| compound | symmetry | case | functional | average volume per atom [Å³ per atom] | lab value |
|---|---|---|---|---|---|
| tantalum carbide (TaC) | P63/mmc, #194 | at 10 GPa | r2SCAN | 11.4 | TaC (Fm-3m) at ambient pressure: volume = 11.04 Å³/atom (diffraction) |
| lead zirconium oxide (PbZrO3) | P4mm, #99 | - | SevenNet-0 (machine-learned potential) | 15.2 | PbZrO3 (Pbam): volume = 14.25 Å³/atom (300 K, diffraction) |
| intermetallic Ti3Zn | Pm-3m, #221 | - | PW91 | 16.1 | - |
| γ-TiH | P42/mmc, #131 | at 10 GPa | LDA | 8.8 | - |
| niobium oxide (Nb2O5) | Pbam, #55 | ε_biax = -1.5% in the (001) plane | PBE | 17.3 | unstrained Nb2O5 (C2/c): volume = 11.91 Å³/atom (diffraction) |
| La5Si5I3 | C2/m | -1% biaxial strain in the (001) plane | PET-OMat-S (machine-learned potential) | 29.1 | - |
| cesium sodium gallium fluoride (Cs2NaGaF6) | Fm-3m, #225 | - | PBEsol | 16.2 | - |
| InTeCl | P63mc | - | PET-MAD-S 1.6+D3(BJ) (machine-learned potential) | 30.3 | - |
| intermetallic LiAu3 | I4/mmm, #139 | ε_biax = +2.25% in the (001) plane | PBE | 17.1 | unstrained LiAu3 (Pm-3m): volume = 15.68 Å³/atom (diffraction) |
| magnesium zinc sulfide (Mg2ZnS3) | P-3m1, #164 | - | MACE-MPA-0+D3(BJ) (machine-learned potential) | 16.6 | - |
| MgCdSSe | P3m1, #156 | - | PBE | 26.4 | - |
| Co3Au3Sn2 | R-3m | - | PBEsol | 16.4 | - |